Q: What does BEEF-vdW give for Sc3Pd (Immm, no. 71)?
A: The mean atomic volume is 21 Å³/atom.

Task: estimate the r²SCAN result for MgPb3S4 (C2/m, no. 12) (remark: without LO-TO splitting).
Answer: highest phonon wavenumber at q = 0 (without LO–TO splitting) 261 cm⁻¹

Task: estimate the r²SCAN result for Ga4NAs2Sb (I-42m, no. 121) (at a pressure of 0.5 GPa).
Answer: mean atomic volume 20 Å³/atom

Task: estimate the r2SCAN+D3(BJ) result for stibnite Sb2S3 (ε_biax = +1.5% in the (001) plane).
Answer: strain energy 2.228 meV atom⁻¹ and mean biaxial stress (tension positive) 0.946 GPa

Q: What does BLYP give for HfTiAg4Al2 (P-6m2, no. 187)?
A: The density of states within about 0.2 eV of the Fermi energy is 0.529 states/eV per atom.

Task: estimate the r2SCAN+rVV10 result for Tl2SbBi (I-42d, no. 122).
Answer: density of states within about 0.2 eV of the Fermi energy 0.143 states/eV per atom

Q: What does rVV10 give for AlBN2 (P-4m2) (-4.5% uniaxial strain along [100], other dimensions held)?
A: The strain energy is 32.49 meV atom⁻¹ and the tension-positive uniaxial stress is -28.96 GPa.

Q: What does r2SCAN+rVV10 give for CrAu5 (Cmmm, no. 65) (ε_biax = -2.25% in the (001) plane)?
A: The density of states within about 0.4 eV of the Fermi energy is 0.324 states/eV per atom and the largest local spin magnetic moment μ_spin is 3.923 μ_B.

Task: estimate the HISS result for BaRh3Ge2 (P6/mmm, no. 191).
Answer: computed electronic band gap 0.0 eV

Task: estimate the SevenNet-l3i5 (machine-learned potential) result for ThCr2Si2-type SrCo2Si2 (remark: without LO-TO splitting).
Answer: highest phonon wavenumber at q = 0 (without LO–TO splitting) 363 cm⁻¹

Q: What does MACE-MPA-0 (machine-learned potential) give for B2Si3GeP2 (C2, no. 5)?
A: The ΔEf is -0.1 eV per atom.

Q: What does HSE06 give for InTaO4 (I4_1/a, no. 88)?
A: The mean atomic volume is 11 Å³/atom.
In the lab, InTaO4 (P2/c) shows a volume of 11.98 Å³/atom (diffraction).